{"formula": "CsH2PO3Te", "sg": "Cm", "xc": "MACE-MPA-0 (machine-learned potential)", "lowest zone-centre optic mode frequency (negative when imaginary) [1/cm]": 50.09}
{"formula": "NiAu", "sg": "R-3m", "case": "biaxially strained by -3% in the (0001) plane", "xc": "PBE", "near-Fermi-level density of states (DOS, window half-width ≈ 0.2 eV) [states/eV per atom]": 1.197, "average vF [10⁵ m/s]": 3.030, "spin polarization near the Fermi level [%]": -64.83, "largest local spin magnetic moment μ_spin [μ_B]": 0.427, "strain energy Es [meV atom⁻¹]": 23.47, "direction-averaged in-plane stress σip (positive for tension) [GPa]": -9.475}
{"formula": "NaFeN", "sg": "P63mc", "case": "biaxially strained by +1% in the (10-10) plane", "xc": "HSE06", "calculated lowest direct band-gap energy E_dir [eV]": 1.345}
{"formula": "AgCu2Al3O6", "sg": "C2/m", "xc": "revPBE+D3(BJ)", "calculated lowest direct band-gap energy E_dir [eV]": 2.128}
{"formula": "ordered Hf0.25Zr0.75S2", "sg": "P-4m2", "case": "6 GPa", "xc": "HSE06@PBE", "calculated lowest direct band-gap energy E_dir [eV]": 1.813}
{"formula": "L12 FeNi3", "sg": "Pm-3m", "case": "+0.5% uniaxial strain along [001]", "measured": "unstrained Fe0.25Ni0.75 (Pm-3m): ordered moment = 3.1 μB (single crystal, for Fe, 300 K, atomically ordered, neutron scattering)", "xc": "optB88-vdW", "density of states at the Fermi energy [states/eV per atom]": 0.788, "spin polarization near the Fermi level [%]": -62.48, "largest local spin magnetic moment μ_spin [μ_B]": 2.841, "strain energy Es [meV atom⁻¹]": 0.153, "uniaxial normal stress (compression negative) [GPa]": 0.853}
{"formula": "Ca2SnTiO6", "sg": "P4/mmm", "xc": "rigid-ion Morse (force field)", "GH [GPa]": 99.33, "E_Hill [GPa]": 248.6, "C11 [GPa]": 301.7, "C12 [GPa]": 96.33, "C13 [GPa]": 98.91, "C33 [GPa]": 308.7}
{"formula": "Mg5S4Se", "sg": "R3m", "xc": "MACE-MPA-0 (machine-learned potential)", "GH [GPa]": 18.01, "E_Hill [GPa]": 48.56, "C11 [GPa]": 79.54, "C12 [GPa]": 44.89, "C13 [GPa]": 36.72, "C33 [GPa]": 83.56}
{"formula": "WZ GaAs", "measured": "GaAs (F-43m): shear modulus = 46.6 GPa, Poisson's ratio = 0.24, longitudinal speed of sound = 5150 m/s; GaAs (sphalerite, F-43m): Knoop hardness = 7.5 GPa (single crystal, 25 g load, varies with orientation); GaAs (zincblende, F-43m): Young's modulus = 120.4 GPa (isotropic polycrystal average)", "xc": "PET-OMAD-S (machine-learned potential)", "GH [GPa]": 36.73, "E_Hill [GPa]": 92.73, "total energy per atom referenced to the zinc-blende (B3) structure [meV atom⁻¹]": 3.83, "Poisson's ratio from the Hill-averaged bulk and shear moduli": 0.262, "Vickers hardness HV from an empirical formula [GPa]": 5.546, "longitudinal wave speed cL in a polycrystal [km/s]": 4.643}
{"formula": "2H-SiC", "sg": "P63mc", "case": "started as wurtzite", "measured": "SiC (phase not stated): shear modulus = 169 GPa (296 K, listed among synthetic fibers), Young's modulus = 470 GPa (whisker)", "xc": "PBE+D3", "GH [GPa]": 187.7, "E_Hill [GPa]": 437.8, "C11 [GPa]": 504.4, "C12 [GPa]": 105.1, "C13 [GPa]": 51.65}
{"formula": "ordered Ba0.5Sr0.5TiO3", "sg": "Fm-3m", "case": "+2.4% biaxial strain parallel to (110), zero out-of-plane strain", "xc": "LDA", "strain energy Es [meV atom⁻¹]": 18.38, "direction-averaged in-plane stress σip (positive for tension) [GPa]": 10.16}
{"formula": "ordered Cd0.5Zn0.5Se0.75Te0.25", "sg": "Pmm2", "case": "shear strain of +2.4% between the [001] and [010] directions", "xc": "Stillinger-Weber (force field)", "lowest zone-centre optic mode frequency (negative when imaginary) [1/cm]": 65.02}
{"formula": "Ba2SnGeS4", "case": "sheet", "xc": "HSE06@PBE", "remark": "doubtful", "ionization potential [eV]": 2.9}
{"formula": "KMg2Ga", "sg": "F-43m", "xc": "PBEsol", "bulk modulus B [GPa]": 24}
{"formula": "ordered Hf0.5Zr0.25Ti0.25O2", "sg": "Pmm2", "xc": "r²SCAN", "calculated lowest direct band-gap energy E_dir [eV]": 2.859}
{"formula": "MoFeCu2", "sg": "Pmmm", "xc": "PBEsol", "mean atomic volume [Å³ per atom]": 12}
{"formula": "ordered Sn0.5Ge0.5Bi2Te4", "case": "2D sheet", "xc": "SCAN", "remark": "doubtful", "electron affinity (EA) [eV]": 4.8}
{"formula": "AgCu5Sn2", "sg": "Pm", "case": "-2% biaxial strain in the (010) plane", "xc": "PBE", "remark": "doubtful", "near-Fermi-level density of states (DOS, window half-width ≈ 0.2 eV) [states/eV per atom]": 0.264}
{"formula": "ordered Hf0.75Ti0.25N", "sg": "Imm2", "xc": "PET-OMat-S (machine-learned potential)", "formation energy [eV per atom]": -1.7}
{"formula": "NbC", "sg": "F-43m", "case": "+1.5% uniaxial strain along [111], other dimensions held", "xc": "PBE", "near-Fermi-level density of states (DOS, window half-width ≈ 0.2 eV) [states/eV per atom]": 0.507, "average vF [10⁵ m/s]": 5.256, "strain energy Es [meV atom⁻¹]": 2.465, "uniaxial normal stress (compression negative) [GPa]": 4.513}
{"formula": "monoclinic NiP2", "case": "biaxially strained by +1.6% in the (100) plane", "xc": "PBEsol", "remark": "doubtful: the gap is so narrow that the bands may be inverted", "hole conductivity effective mass (directional harmonic mean) [m_e]": 0.187}
{"formula": "SrTiO3", "sg": "Amm2", "case": "+2% biaxial strain in the (010) plane", "xc": "PBE", "strain energy Es [meV atom⁻¹]": 8.380, "direction-averaged in-plane stress σip (positive for tension) [GPa]": 5.374}
{"formula": "NbW2MoSe8", "sg": "Pmm2", "xc": "GFN1-xTB (tight binding)", "remark": "doubtful: the average over energy may be far from the value at the Fermi level itself, and can even change the other way", "near-Fermi-level density of states (DOS, window half-width ≈ 0.4 eV) [states/eV per atom]": 0.307}
{"formula": "ordered PbSnSe0.5Te1.5", "sg": "Pmmm", "xc": "MACE-MPA-0 (machine-learned potential)", "GH [GPa]": 20.50, "E_Hill [GPa]": 52.30, "Poisson's ratio from the Hill-averaged bulk and shear moduli": 0.276, "longitudinal wave speed cL in a polycrystal [km/s]": 3.068, "transverse elastic wave velocity in the polycrystal [km/s]": 1.707, "Debye characteristic temperature from elastic data [K]": 176.7}
{"formula": "ZnSe", "sg": "I-4m2", "case": "lattice fixed to that of MnSe", "measured": "unstrained ZnSe (F-43m): bulk modulus = 62.4 GPa", "xc": "PBE", "bulk modulus B [GPa]": 48}
{"formula": "IrCo2Si6", "sg": "Immm", "xc": "PET-OMat-S (machine-learned potential)", "GH [GPa]": 54.62, "E_Hill [GPa]": 148.7, "Poisson's ratio from the Hill-averaged bulk and shear moduli": 0.361, "longitudinal wave speed cL in a polycrystal [km/s]": 6.279, "transverse elastic wave velocity in the polycrystal [km/s]": 2.924, "Debye characteristic temperature from elastic data [K]": 408.5}
{"formula": "GeSi3", "sg": "Cm", "case": "+1.5% uniaxial strain along [100]", "xc": "GLLB-SC", "calculated band gap Eg [eV]": 0.8}
{"formula": "TaVCr2Co2", "sg": "Amm2", "xc": "PBE", "formation energy [eV per atom]": -0.1}
{"formula": "GaAl2BBi4", "sg": "P3m1", "xc": "PBE", "lattice parameter a [angstrom]": 4.377, "c lattice constant [angstrom]": 14.57, "density ρ [g/cm³]": 6.668, "mean nearest-neighbour distance [angstrom]": 2.641}
{"formula": "Ta2VO6", "sg": "Cmmm", "xc": "PET-OMat-S (machine-learned potential)", "GH [GPa]": 83.76, "E_Hill [GPa]": 218.0, "total energy with respect to the P42/mnm-ordered phase [meV atom⁻¹]": 50.12, "Poisson's ratio from the Hill-averaged bulk and shear moduli": 0.301, "longitudinal wave speed cL in a polycrystal [km/s]": 6.128, "transverse elastic wave velocity in the polycrystal [km/s]": 3.269}
{"formula": "FeNiO2", "sg": "P4/mmm", "xc": "PBEsol", "lattice parameter a [angstrom]": 2.983, "c lattice constant [angstrom]": 4.156, "density ρ [g/cm³]": 6.581, "mean nearest-neighbour distance [angstrom]": 2.078}
{"formula": "SnO2", "sg": "Pbca", "measured": "SnO2 (P42/mnm): volume = 11.92 Å³/atom (diffraction)", "xc": "PBEsol", "mean atomic volume [Å³ per atom]": 13}